First-principles data

rVV10 run on B2NP in I-42d, +1.5% biaxial strain in the (110) plane finished: direction-averaged hole mass mh (harmonic mean) = 0.640 mₑ
DFT-PBEsol run on BeTe in F-43m, at a pressure of 6 GPa finished: VRH shear modulus G = 45.49 GPa, aggregate Young's modulus Y (VRH) = 115.6 GPa, elastic constant C11 = 126.9 GPa, elastic constant C12 = 62.72 GPa, elastic constant C44 = 57.46 GPa; vs experiment: BeTe (F-43m): C11 89 GPa (film, Raman frequencies of folded acoustic phonons)